Calculated properties

Ni [Fm-3m] / DFT-PBEsol / elastic stiffness coefficient c12: 183.1 GPa / elastic stiffness coefficient c44: 145.8 GPa / maximum site-projected spin moment: 0.644 Bohr magnetons / Poisson's ratio from the Hill-averaged bulk and shear moduli: 0.300 / vL (polycrystal): 6.228 km/s / vt (polycrystal): 3.331 km/s [experimental value: C12 154.9 GPa (fcc, 298 K), C44 123.5 GPa (single crystal, 298 K), ordered moment 0.6 μB (for Ni, reduced to saturation at 0 K), Poisson's ratio 0.312 (fcc), longitudinal speed of sound 5.79 km/s, transverse speed of sound 3105 m/s (fcc, polycrystal)]
Li2MnV3O8 [R3m] / SevenNet-0 (machine-learned potential) / elastic stiffness coefficient c44: 19.03 GPa / Poisson's ratio from the Hill-averaged bulk and shear moduli: 0.392 / vL (polycrystal): 6.022 km/s / vt (polycrystal): 2.542 km/s / Debye temperature derived from elastic moduli: 386.3 K
TlBiTeSe [P4/mmm] / DFT-PBE / formation enthalpy: -0.21 eV per atom
TiWCo6 [P4/mmm], (001) in-plane biaxial strain of +1.5% / PET-OMat-S (machine-learned potential) / mean atomic volume: 11.6 Å3/atom
ilmenite CoMnO3, -1.5% uniaxial strain parallel to [0001] / PET-OMat-S (machine-learned potential) / mean atomic volume: 10.0 Å3/atom
B3 aluminum antimonide / PET-MAD-S 1.6 (machine-learned potential) / mean atomic volume: 29.6 Å3/atom [experimental value: volume 28.86 Å³/atom (diffraction)]
Ba2AgSb [Fm-3m], [110]–[001] shear strain: +3.38% / revPBE+D3(BJ) (remark: without LO-TO splitting) / highest phonon wavenumber at q = 0 (without LO–TO splitting): 112 1/cm
ordered CdSe0.5Te0.5 [P3m1], under 8 GPa / DFT-PBEsol / mean atomic volume: 27.4 Å3/atom
scandium niobate [Cmc2_1] / DFT (r2SCAN) / computed bandgap energy: 3.30 eV [experimental value: ScNbO4 (monoclinic wolframite-type, P2/c): band gap 4.8 eV (powder, UV-vis diffuse reflectance)]
tungsten [Fm-3m] / DFT-PBE / D(E) averaged from about 0.2 eV below to about 0.2 eV above EF: 1.321 states/eV per atom / ⟨vF⟩: 4.594 10⁵ m/s
Be2NiZnAl2 [Pm], under 8 GPa / DFT-PBE / a-axis length: 5.427 angstrom / cell length b: 4.756 angstrom / lattice parameter c: 6.262 angstrom / crystal density: 4.406 g/cc / average nearest-neighbor distance: 2.234 angstrom / minimum first-shell coordination distance d_min of Ni: 2.215 angstrom
CaWO3 [Pm-3m], under 4 GPa / DFT (r2SCAN) / a-axis length: 3.926 angstrom / crystal density: 7.460 g/cc / average nearest-neighbor distance: 2.126 angstrom / minimum first-shell coordination distance d_min of O: 1.963 angstrom / longest O bond length in the first coordination shell: 1.963 angstrom / ΔV/V: -1.770 %